First-principles data

- C1 Hf3 N3 Zr1 (space group No. 160): DFT (PBE) a-axis lattice constant 3.240 angstrom, unit-cell parameter c 31.75 angstrom
- Al1 As1 (110) surface, 6.1 Å thick layer: PBEsol+D3 (remark: doubtful: it includes the strain energy of another functional's geometry) surface energy per unit area 1.0 J/m²
- alpha-MgCl2, nanosheet, 2 monolayers: DFT-LDA IP 8.4 eV
- CaC2-II (010) surface (space group No. 15), 8.2 Å thick layer: PBE0@PBE computed smallest direct gap 4.270 eV
- GeCSi10 (space group Cm): DFT (PBE) enthalpy of formation 0.1 eV per atom
- O5 Sb2 (space group No. 63): HSE06@PBE computed band gap 1.9 eV; vs lab value: O5 Sb2 (phase not stated): band gap = 3.0 eV (anodic passive film on the metal)
- Co2PBr (space group P-6m2), (11-20) surface, 8.1 Å film: DFT (PBE) computed band gap 0.0 eV
- Fe5 Mn1 (space group No. 164), substitutional chromium impurity at the iron site (next to 6 Fe and 2 Mn), Cr doping level: 20%: optB86b-vdW (remark: doubtful) D(E) averaged from about 0.4 eV below to about 0.4 eV above E_F 0.983 states/eV per atom, electron spin polarization in an energy window around E_F 4.35 %, total magnetization of the cell 8.547 μ_B, highest spin moment of any atom 2.052 μ_B
- Cu3 S1 Se3 Ta1 (space group No. 160): DFT (PBEsol) average high-frequency dielectric constant 7.281, direction-averaged n(0) 2.698
- HfGeTe4 (space group Cmc21): DFT (PBE) a-axis lattice constant 4.021 angstrom, b lattice parameter 16.97 angstrom, unit-cell parameter c 11.07 angstrom, calculated density 6.694 g/cm^3, average nearest-neighbour interatomic distance 2.755 angstrom, smallest interatomic separation 2.711 angstrom; vs lab value: a = 3.979, b = 15.953, c = 10.973 Å (290 K, diffraction, on the paper's own axes), density = 7.35 g/cm³ (orthorhombic, 113 K, X-ray density)
- In1 Li1 O2 (space group No. 166): DFT (PBEsol) total (electronic + ionic) dielectric constant 27
- ZrTi4N5 (space group Immm): PET-MAD-S 1.6 (machine-learned potential) (remark: without LO-TO splitting) highest-frequency Γ mode without LO–TO splitting 586 cm^-1
- MoSi5C6 (space group Cm), P substituting for C (site 6 of 6), 1 in 18: r2SCAN meta-GGA a-axis lattice constant 10.51 angstrom, b lattice parameter 3.089 angstrom, unit-cell parameter c 9.084 angstrom, average of the 4 shortest interatomic distances from the doping site 2.280 angstrom, relative change in volume per atom 2.737 %
- 6H-ZnS (space group P63mc): r2SCAN meta-GGA V/N 20 A^3/atom; vs lab value: ZnS (4-layer polytype, P63mc): volume = 19.81 Å³/atom (diffraction)
- Al1 In1 O3 (space group No. 160): DFT-LDA (remark: doubtful: it includes the strain energy of another functional's geometry) enthalpy of formation -2.6 eV per atom
- Ni1 Pt1 V1 (space group No. 44): DFT (PBE) (remark: without LO-TO splitting) highest-frequency Γ mode without LO–TO splitting 241 cm^-1
- Ge2 Nb1 Ti1 (010) surface (space group No. 65), 9.4 Å thick layer: DFT (PBEsol) average nearest-neighbour interatomic distance 2.604 angstrom, extent of the slab's atomic coordinates along the surface normal 7.022 angstrom, smallest interatomic separation 2.586 angstrom
- Lu (space group P63/mmc), (0001) surface, 16.4 Å film: DFT (PBE) average nearest-neighbour interatomic distance 3.384 angstrom, extent of the slab's atomic coordinates along the surface normal 13.65 angstrom, smallest interatomic separation 3.371 angstrom
- Ge2 Si5 (space group No. 44), neutral interstitial copper atom, 28-site supercell: HSE06 hybrid DFT (remark: doubtful) total magnetization of the cell 0.000 μ_B, highest spin moment of any atom 0.000 μ_B
- B1 Ge1 Li1 O4 (space group No. 82), -1.2% biaxial strain in the (001) plane: DFT-LDA computed maximum gap around the Fermi energy 4.596 eV, computed occupied-unoccupied gap 4.596 eV
- marcasite-type RuAs2: r2SCAN+rVV10 computed maximum gap around the Fermi energy 0.655 eV, computed occupied-unoccupied gap 0.655 eV; vs lab value: band gap = 0.69 eV (powder, temperature-dependent resistivity)
- delta-WN (11-20) surface, 5.7 Å thick layer: DFT (PBEsol) E_vac − E_F 4.5 eV; vs lab value: WN (phase not stated): work function = 5 eV (capacitor top electrode material)
- Bi3 Sb1 Te6 (space group No. 8), nanosheet, 2 monolayers: r2SCAN+D3(BJ)-ATM computed band gap 0.7 eV
- WMo3N4 (space group P-6m2), C substituting for N (next to 3 Mo and 3 W), 1 in 16: DFT (PBEsol) a-axis lattice constant 2.841 angstrom, unit-cell parameter c 11.34 angstrom, average of the 6 shortest interatomic distances from the doping site 2.159 angstrom, relative change in volume per atom 0.157 %